| Crystal | Space group | Case | Functional | Remark | Result | experimental value |
|---|---|---|---|---|---|---|
| TiIr3O8 (titanium iridium oxide) | C2/m, monoclinic | uniaxial [010] strain of +3.6% | SevenNet-l3i5 (machine-learned potential) | - | cell volume per atom 11.1 Å^3/atom | - |
| AgHgAsO3 | Cc, monoclinic | - | r²SCAN | - | mean radius of the first coordination shell around the oxygen site 2.202 Å | - |
| ordered Hf0.75Zr0.25O2 | P-42m, tetragonal | biaxially strained by -2.25% in the (001) plane | WC | - | hole eff. mass (directional harmonic avg.) 1.221 mₑ | - |
| hafnium tetrachloride | P2/c, monoclinic | uniaxial [001] strain of -2% | HSE06@PBE | - | calculated VBM–CBM gap 5.49 eV | - |
| InGaSSe | P3m1, trigonal | - | PET-OMat-S (machine-learned potential) | doubtful: it includes the strain energy of another functional's geometry | formation energy -0.53 eV atom⁻¹ | - |
| SnSiO4 | Cmmm | +1% biaxial strain in the (001) plane | HSE06@PBE | - | calculated minimum direct band gap 3.866 eV | - |
| Cu2NiSe3 (copper nickel selenide) | P-6m2, hexagonal | - | GGA-PBEsol | doubtful: the smearing may have much effect on the result | max. atomic spin moment ms 0.002 Bohr magnetons | - |
| intermetallic Hf2CuAl | P3m1, trigonal | fixed Ti2CuAl cell | GGA-PBEsol | - | average DOS within approximately ±0.2 eV of the Fermi level 0.611 states/eV per atom; average vF 2.969 10⁵ m/s | - |
| Sr3Fe2O5Br2 | I4/mmm, tetragonal | - | PBE+D3(BJ) | not the ground state | cell volume per atom 16.4 Å^3/atom | volume 16.56 Å³/atom (diffraction) |
| SrCaMoWO8 | I-4 | - | r²SCAN | - | hole eff. mass (directional harmonic avg.) 2.485 mₑ | - |
| perovskite potassium zinc fluoride | - | uniaxial [001] strain of +1% | PET-OMat-S (machine-learned potential) | - | cell volume per atom 14.2 Å^3/atom | unstrained KZnF3 (Pm-3m): volume 13.29 Å³/atom (diffraction) |
| ordered NiGe0.25Si0.75 | Pm, monoclinic | biaxially strained by +1.6% in the (001) plane | MACE-MPA-0 (machine-learned potential) | - | cell volume per atom 12.6 Å^3/atom | - |
| NaLiMg2F6 (sodium lithium magnesium fluoride) | Amm2, orthorhombic | biaxially strained by +2% in the (100) plane | GGA-PBEsol | - | cell volume per atom 10.8 Å^3/atom | - |
| ScAlN2 | P3m1 | - | PET-OMat-S (machine-learned potential) | - | cell volume per atom 12.6 Å^3/atom | - |
| TiAlN2 (titanium aluminum nitride) | P3m1, trigonal | - | MACE-MPA-0 (machine-learned potential) | - | bulk modulus K 177 GPa | - |
| manganese aluminate | Fd-3m, cubic | fixed MnV2O4 cell | optB86b-vdW+U | - | net magnetization 0.71 μB/atom | - |
| Mg2Br3I | P-6m2 | - | DFT-LDA | - | electron band mass 0.26 mₑ | - |
| As2Sn2O7 | Fd-3m, cubic | - | MACE-MPA-0 (machine-learned potential) | - | cell volume per atom 12.6 Å^3/atom | - |
| intermetallic Fe3Co10Ni | P3m1, trigonal | - | GGA-PBE | - | calculated VBM–CBM gap 0.00 eV | - |
| ordered In0.5Ga0.5N | P3m1, trigonal | P3m1-ordered, unlike-pair fraction 50% | MACE-MPA-0+D3(BJ) (machine-learned potential) | - | cell volume per atom 13.5 Å^3/atom | - |
| Hf2ZrNbO8 (hafnium zirconium niobium oxide) | P-4m2, tetragonal | biaxially strained by +1% in the (110) plane | PET-OMAD-S (machine-learned potential) | - | strain-induced change in total energy 2.733 meV atom⁻¹; mean in-plane normal stress in the tension-positive convention 3.951 GPa | - |
| cubic perovskite yttrium orthoaluminate | - | - | MS2 | - | cell volume per atom 9.9 Å^3/atom | YAlO3 (P63/mmc): volume 12.34 Å³/atom (diffraction) |
| intermetallic TiCoNi2Al2 | Amm2, orthorhombic | - | r²SCAN | - | formation energy -0.44 eV atom⁻¹ | - |
| Co3CuTe4 | P2/m | - | DFT-LDA | - | net magnetization 0.00 μB/atom | - |